{"formula": "orthorhombic BeBrCl", "sg": "Ima2", "case": "-2% uniaxial strain along [001]", "xc": "PET-OMat-S+D3(BJ) (machine-learned potential)", "average volume per atom [A^3/atom]": 24.1}
{"formula": "h-MgO", "sg": "P63/mmc", "xc": "DFT (PBE)", "ε∞ (isotropic average)": 3.014, "experimental value": "MgO (cubic, Fm-3m): electronic permittivity = 2.964"}
{"formula": "ilmenite O3SnZn", "xc": "rigid-ion Morse (force field)", "ΔE (vs. R32 phase) [meV/atom]": 23.16}
{"formula": "tetragonal O6RuSnSr2", "sg": "I4/m", "xc": "MACE-MPA-0 (machine-learned potential)", "remark": "not the ground state; without LO-TO splitting", "top zone-centre optical mode [cm⁻¹]": 681}
{"formula": "tetragonal NbRu4Ta3", "sg": "I4/mmm", "xc": "rSCAN", "electronic density of states near the Fermi level (within about 0.2 eV) [states/eV per atom]": 0.814}
{"formula": "Mo2SSe3", "case": "two-dimensional crystal, +2% uniaxial strain along a shortest lattice vector", "xc": "DFT (PBE)", "calculated E_gap [eV]": 1.40}
{"formula": "SiGe", "sg": "R3m", "case": "+1% biaxial strain in the (11-20) plane, other dimensions held", "xc": "DFT (PBE)", "calculated E_gap [eV]": 0.44, "experimental value": "Si0.5Ge0.5 (alloy, amorphous): optical gap = 1.43 eV (film, hydrogenated a-Si,Ge:H, about 50 at.% Ge, magnetron sputtered, Tauc plot)"}
{"formula": "AlSb", "sg": "F-43m", "case": "on the lattice of GaSb", "xc": "DFT (r2SCAN)", "average nearest-neighbor distance [Å]": 2.656, "average nearest-neighbor distance at the 4-coordinate Al site [Å]": 2.656}
{"formula": "2H-CSi", "sg": "P63mc", "xc": "DFT (PBEsol)", "average volume per atom [A^3/atom]": 10.3, "experimental value": "volume = 10.34 Å³/atom (diffraction)"}
{"formula": "tetragonal C2HfZr", "sg": "P4/mmm", "case": "-0.5% uniaxial strain along [001]", "xc": "DFT (LDA)", "electronic density of states near the Fermi level (within about 0.2 eV) [states/eV per atom]": 0.145}
{"formula": "trigonal O9SnSr3Ti2", "sg": "P-3m1", "xc": "optB86b-vdW", "electron band mass [m0]": 1.16}
{"formula": "rhombohedral AlH3", "sg": "R-3c", "case": "at 4.5 GPa", "xc": "WC", "average volume per atom [A^3/atom]": 7.2, "experimental value": "AlH3 (Pnnm) at ambient pressure: volume = 9.52 Å³/atom (293 K, diffraction)"}